Simulation summary

| crystal | symmetry | system | theory | remark | atomic volume [A^3/atom] | expt. |
|---|---|---|---|---|---|---|
| TlSe-type InGaTe2 | I4/mcm | -2% biaxial strain in the (110) plane | r²SCAN | - | 30.1 | - |
| NiV$_{4}$ | C2/m, no. 12 | - | r²SCAN+rVV10 | - | 12.5 | - |
| Fr2PIBr4 | I4mm | - | GGA-PBEsol | - | 40.2 | - |
| TaNb$_{3}$AsBi$_{3}$ | Pmm2, no. 25 | -2.4% [010] uniaxial strain | GGA-PBEsol | - | 21.1 | - |
| Hf$_{2}$TiS$_{4}$Se$_{2}$ | P$\bar{3}$m1, no. 164 | - | rVV10 | - | 22.7 | - |
| NiSbAs | Pmn2$_{1}$, no. 31 | - | r²SCAN | - | 18.6 | - |
| Hf4ZrTiN4 | P2/m | - | r²SCAN | - | 13.5 | - |
| NaAuBaTeSe | P2 | - | r²SCAN | - | 33.0 | - |
| Cu$_{2}$PtMg | P4/mmm, no. 123 | - | PET-OMat-S (machine-learned potential) | - | 14.0 | - |
| NbSrNO$_{2}$ | P4mm, no. 99 | - | r²SCAN | - | 14.0 | - |
| MoMnFeAl | P4mm | +2.4% biaxial strain in the (100) plane | LAK | - | 13.4 | - |
| SnAgBaNaS$_{4}$ | I$\bar{4}$, no. 82 | under 2 GPa pressure | GGA-PBEsol | - | 23.8 | - |
| Ba$_{4}$TeO$_{3}$ | Pm$\bar{3}$m, no. 221 | - | GGA-PBEsol | - | 27.8 | - |
| ZnCaSrTeO$_{6}$ | Cm, no. 8 | - | MACE-MPA-0+D3(BJ) (machine-learned potential) | - | 12.5 | - |
| SnZnLa$_{2}$ | Pmm2, no. 25 | - | GGA-PBEsol | doubtful: two programs disagree under PBEsol | 27.5 | - |
| Al3PSb2 | I-4m2 | - | vdW-DF-C09 | - | 26.5 | - |
| AgCs$_{3}$F$_{6}$ | P$\bar{1}$, no. 2 | under 4 GPa pressure | PET-OMat-S (machine-learned potential) | - | 20.4 | - |
| CuRhHf$_{4}$ | P4/mmm, no. 123 | - | PET-MAD-S 1.6 (machine-learned potential) | - | 18.6 | - |
| SnHgSe | P3m1, no. 156 | - | HSEsol | - | 26.5 | - |
| PbCs$_{2}$F$_{6}$ | P$\bar{3}$m1, no. 164 | under 1.5 GPa pressure | GGA-PBEsol | - | 18.7 | - |
| beta-WSi$_{2}$ | - | -0.8% [11$\bar{2}$0] uniaxial strain | PET-MAD-S 1.6 (machine-learned potential) | - | 13.2 | unstrained WSi2 (I4/mmm): volume = 13.48 Å³/atom (diffraction) |
| NbRb$_{2}$SeI$_{2}$Br$_{3}$ | Fmm2, no. 42 | - | PET-MAD-S 1.6 (machine-learned potential) | - | 35.6 | - |
| SnHg2Cd2S5 | Imm2 | - | GGA-PBEsol | - | 26.5 | - |
| In$_{2}$ZnAg | Amm2, no. 38 | - | PET-OMat-S (machine-learned potential) | - | 21.9 | - |